First-principles data

[r2SCAN] ScTaO4 (space group P21212): net magnetic moment μ = 0.00 Bohr magnetons per atom
[HSEsol] ordered K1.5Na0.5S (space group P21/m): theoretical E_gap = 3.45 eV
[r2SCAN linear response] LiZnMn2S4 (space group Pc), transition: Curie: Weiss constant θ from linear-response J_ij = 154 K
[HSE06] CsBiF6 (space group R-3): theoretical direct gap E_g^dir = 5.69 eV, theoretical E_g^SOC = 5.72 eV, crystal density = 4.61 g/cc, energy relative to competing phases = -141 meV/atom
[r2SCAN+D4] YBiCl6 (space group P-3): theoretical E_gap = 4.07 eV
[the learned potential PET-OMATPES, at its own relaxed structure and not DFT's] V2OCl4 (space group C2/m): relaxed volume (MLIP only) = 19.39 Å3/atom, E_form (relaxed and evaluated with an ML potential) = -1.746 eV atom⁻¹, energy above hull after MLIP-only relaxation = 112 meV/atom
[r2SCAN] Ba2PdF6 (space group Cmce): atomic volume = 16.5 Å3/atom [experiment: volume 18.02 Å³/atom (diffraction)]
[PBE] BaSm2PdO5 (space group P4/mbm): atomic volume = 14.9 Å3/atom [experiment: volume 14.52 Å³/atom (diffraction)]
[r2SCAN] Pb2TiTcO6 (space group C2/m): theoretical direct gap E_g^dir = 1.12 eV
[r2SCAN+U] LiFe2F6 (space group P21): max. atomic moment = 4.03 μB, magnetization = 0.00 T, energy of the lowest non-ferromagnetic order relative to the ferromagnetic state = -36 meV per magnetic atom
[r2SCAN+rVV10] BaAg4Te3 (space group Cmcm): formation enthalpy = -0.57 eV atom⁻¹
[r2SCAN0] RaBa2Cl6 (space group I4/mmm): theoretical direct gap E_g^dir = 7.84 eV, crystal density = 3.91 g/cc, energy relative to competing phases = 2 meV/atom
[r2SCAN+rVV10] RbPdAuCl4 (space group P21/m): formation enthalpy = -1.03 eV atom⁻¹
[r2SCAN] CsAlO2 (space group Cmce): theoretical direct gap E_g^dir = 4.67 eV
[HSEsol] Sb2SeS2 (space group Pnma): theoretical direct gap E_g^dir = 1.69 eV, theoretical E_g^SOC = 1.54 eV, crystal density = 5.12 g/cc, energy relative to competing phases = 2 meV/atom [experiment: Sb2SeS2 (alloy, Pnma): band gap 1.42 eV (film, optical transmission)]
[r2SCAN] Li2AgLuCl6 (space group C2): atomic volume = 22.7 Å3/atom
[r2SCAN+rVV10] fergusonite LuNbO4: formation enthalpy = -3.48 eV atom⁻¹
[r2SCAN] RhZnGe (space group P4/nmm): atomic volume = 15.7 Å3/atom
[PBE] NaMnTiCl7 (space group R3): max. atomic moment = 4.01 μB, magnetization = 0.00 T, energy of the lowest non-ferromagnetic order relative to the ferromagnetic state = 0.0 meV per magnetic atom
[r2SCAN] BaRh2Zn3 (space group Cmcm): net magnetic moment μ = 0.00 Bohr magnetons per atom
[PBE, unrelaxed] CrVBr4 (space group C2/c): avg. AM spin splitting (DFT-PBE) = 0.029 eV, max. AM spin splitting (DFT-PBE) = 0.15 eV, max. site magmom (PBE) = 3.50 μB
[r2SCAN+rVV10] CsNbSe3 (space group P63mc): net magnetic moment μ = 0.00 Bohr magnetons per atom
[r2SCAN] ordered Mg0.5Zn0.5Pt (space group I4/mmm): crystal density = 13.52 g/cc, cohesive energy of the solid = 4.42 eV atom⁻¹, total DOS at the Fermi energy = 0.22 per eV per atom
[r2SCANh] 4H-SiC (space group P63mc): atomic volume = 10.3 Å3/atom [experiment: SiC (R3m): volume 10.33 Å³/atom (diffraction)]
[r2SCAN] MoNiP (space group Pnma): atomic volume = 12.2 Å3/atom [experiment: MoNiP (P-62m): volume 12.24 Å³/atom (diffraction)]
[r2SCAN] TiVBN (space group Cmcm): crystal density = 5.53 g/cc, energy relative to competing phases = 43 meV/atom, cohesive energy of the solid = 6.47 eV atom⁻¹, total DOS at the Fermi energy = 0.50 per eV per atom
[HSE06] ordered MnSe0.4S0.6 (space group R3m): net magnetic moment μ = 0.00 Bohr magnetons per atom
[r2SCAN] Rb2SeCl6 (space group Fm-3m): net magnetic moment μ = 0.00 Bohr magnetons per atom
[r2SCAN] UAuGe (space group P63/mmc): crystal density = 12.68 g/cc, energy relative to competing phases = -46 meV/atom, cohesive energy of the solid = 4.74 eV atom⁻¹, total DOS at the Fermi energy = 0.88 per eV per atom
[r2SCAN] LiNbO3-type ZnSnO3 (space group R3c): net magnetic moment μ = 0.00 Bohr magnetons per atom
[r2SCAN] Hf6Ni7Be16 (space group Fm-3m): atomic volume = 11.2 Å3/atom
[r2SCAN+rVV10] CsHfO2F (space group P4/mmm): net magnetic moment μ = 0.00 Bohr magnetons per atom